Simulation summary

We ran DFT (PBEsol) on Cd2GeS4 (space group #82) (with the lattice vectors of Cd2GeSe4) and found that its lowest optical phonon frequency at Γ (imaginary shown as negative) is 63.15 cm^-1.

We ran DFT (PBEsol) on NbSiP (space group P4/nmm) and found that its lowest optical phonon frequency at Γ (imaginary shown as negative) is 107.5 cm^-1.

When Ca2CdI2Br4 (space group C2/m) is calculated with HLE17, the hole effective mass mh* harmonically averaged over directions is 1.421 m₀.

When LaPt4Zn2 (space group #139) (with the lattice vectors of LaNi4Zn2) is calculated with r2SCAN+rVV10, the N(E) within ~0.2 eV of EF is 0.411 states/eV per atom.

When MgPb5SSe5 (space group #10) (+4.5% (001) biaxial strain, out-of-plane dimension fixed) is calculated with DFT (r2SCAN), the energy difference ΔE with respect to the unstrained lattice is 34.42 meV per atom and the half-trace of the in-plane stress tensor (compression negative) is 3.914 GPa.

When CuAg2C3N3S3 (space group Cm) (+1.2% biaxial strain in the (001) plane) is calculated with DFT (PBEsol) (remark: without LO-TO splitting), the ω_max(Γ) is 2164 cm^-1.

When GeC (space group #187) ((0001) plane strained biaxially by -3%) is calculated with DFT (LDA), the calculated bandgap energy is 0.18 eV.

We ran BLYP on Ni2AuSn2 (space group P3m1) (at 3 GPa) and found that its atomic volume is 18.4 Å3/atom.

We ran hybrid DFT (HSE06) on RbBC (space group #194) (remark: doubtful: it includes the strain energy of another functional's geometry) and found that its formation energy per atom is 0.48 eV/atom.

When CoIn2 (space group P4/mmm) is calculated with PBEsol+DMFT, the maximum long-time d-shell magnetic moment in the paramagnetic phase is 0.226 μ_B, the maximum equal-time d-shell moment is 1.403 μ_B and the quasiparticle mass enhancement factor m*/mb is 1.407.

When Sr3Bi2O4Te2 (space group R-3m) is calculated with HSE06+D3(BJ), the Debye temperature derived from elastic moduli is 247.1 K.

When CrAs2 (space group P-6m2) is calculated with DFT (r2SCAN), the mass per unit volume is 6.519 g/cm3, the average nearest-neighbour interatomic distance is 2.400 angstrom, the a is 3.353 angstrom, the c is 5.279 angstrom and the mean distance between the As site and its first-shell neighbors is 2.400 angstrom.

We ran rVV10 on tetragonal BiOBr (space group P4/nmm) and found that its atomic volume is 21.7 Å3/atom. When it is measured, the volume is 20.64 Å³/atom (diffraction).

We ran revTPSS on BaLaPt2Bi2 (space group #164) (with the lattice vectors of BaLaNi2Bi2) and found that its N(E) within ~0.2 eV of EF is 0.395 states/eV per atom.

When HfTe (space group #186) is calculated with PET-OMat-S (machine-learned potential), the relative energy E_rel (reference: P-6m2 structure) is 515.9 meV per atom.

We ran rev-vdW-DF2 on SrIr3Ga2 (space group #191) (remark: without LO-TO splitting) and found that its ω_max(Γ) is 269 cm^-1.

We ran rSCAN on MnIn2 (space group #123) and found that its calculated bandgap energy is 0.00 eV.

We ran PBEsol+DMFT on Mn2CoSn (space group #216) (+2% (111) biaxial strain, out-of-plane dimension fixed) and found that its maximum long-time d-shell magnetic moment in the paramagnetic phase is 3.649 μ_B and its maximum equal-time d-shell moment is 3.781 μ_B.

When RbScCdF6 (space group #149) is calculated with DFT (r2SCAN), the calculated Eg (direct) is 5.975 eV.

When RbYSeTe (space group R3m) is calculated with DFT (r2SCAN), the atomic volume is 34.0 Å3/atom.

We ran rev-vdW-DF2 on BaZrAsPO8 (space group #8) (remark: doubtful: it includes the strain energy of another functional's geometry) and found that its formation energy per atom is -2.65 eV/atom.

When BaPtAs2O8 (space group #12) is calculated with LMBJ (remark: doubtful), the hole effective mass mh* harmonically averaged over directions is 2.872 m₀.

When Sr4SeSBr4 (space group #12) is calculated with DD-r2SCANH, the calculated bandgap energy is 5.80 eV.

When Hf2MoAu (space group P4/mmm) is calculated with PET-OMat-S (machine-learned potential), the formation energy per atom is -0.38 eV/atom.